| Formula | Symmetry | Case | Theory | Result | lab value |
|---|---|---|---|---|---|
| Y₃IrBr₃ | P2₁/m | - | r2SCAN+rVV10 | mean atomic volume 28.5 Å³ per atom | - |
| LuOAt | Pmmn | - | r2SCAN+D4 | net magnetization 0.00 μB per atom | - |
| ThNTe | P4/nmm | wavelength: 633, thickness: 10 | PBEsol | CIE 1976 colour parameter b* -2; chroma C* 28; solar absorptance αs (flat surface) 46 %; visible light transmittance of a film 10 nm thick 73 %; width of the spectral range with hyperbolic behavior 1.72 eV; polarised reflectance contrast ΔR at 633 nm 31 points | - |
| Sr₆PdPt | Fm3̄m | - | PBE | net magnetization 0.00 μB per atom | - |
| Cs₂TeSe₄ | Cmcm | - | r2SCAN+rVV10 | pressure dependence of the mean index of refraction d⟨n⟩/dP 79.44 10⁻³ per GPa; largest stress-optical coefficient 261.03 per TPa; maximum acousto-optic figure of merit M2 for longitudinal waves 1320.58 10⁻¹⁵ s³/kg; highest value of the Brillouin figure n⁷p²/(ρv) 10223 10⁻⁹ m² s/kg | - |
| Ge2SeS | Pmc21 | - | an independent-particle absorption spectrum (r2SCAN, shifted to HSE06's gap) | IPA optical dielectric constant 10.17; IPA birefringence Δn(0) in the static limit 0.066; n(0) (IPA) 3.19; polarization-dependent absorption edge shift 0.55 eV; calculated absorption onset offset E_onset − Eg 0.65 eV | - |
| chalcopyrite MgSiAs2 | I-42d | - | r²SCAN | electron effective mass 0.36 m₀ | - |
| C₃SeCl | Pma2 | - | r2SCAN+D4 | mean atomic volume 17.5 Å³ per atom | - |
| NbZnAl₂ | I4/mmm | - | r²SCAN | net magnetization 0.00 μB per atom | - |
| Y₃Au₂ | P4/mbm | - | r²SCAN | mean atomic volume 25.3 Å³ per atom | volume = 25.38 Å³/atom (293 K, diffraction) |
| CaSiH₆ | F4̄3m | - | r2SCAN+rVV10 | calculated density 1.58 g/cm³; ΔE vs. competing phases 29 meV per atom; cohesive energy per atom 2.87 eV per atom | - |
| NaLiZnO2 | P3m1 | - | r²SCAN | clamped-ion permittivity ε∞ computed with the r2SCAN functional 3.33 | - |